Experiment gives SnO2 (Pbcn) a band gap of 3.74 eV (film, optical transmission).
Q: What does revPBE0 give for columbite-type SnO2?
A: The theoretical widest gap near the Fermi level is 3.885 eV and the theoretical gap between filled and empty levels is 3.885 eV.

Q: What does DFT-r2SCAN give for Co incorporated on the Sn sublattice in chalcopyrite ZnSnP2 [No. 122] (1 out of 8)?
A: The net spin moment of the cell is 0.997 μB and the largest spin moment on one atom is 1.271 μB.

Q: What does PET-OMAD-S (machine-learned potential) give for the (11-20) surface of LiSnBr3 [R3c] (3.6 Å film)?
A: The surface energy is 0.14 J/m2.

Q: What does HSE12s give for a neutral P vacancy in Ca2Rh3P [No. 166] (supercell size: 24 atoms)?
A: The density of states within about 0.4 eV of the Fermi level is 0.350 states/eV per atom.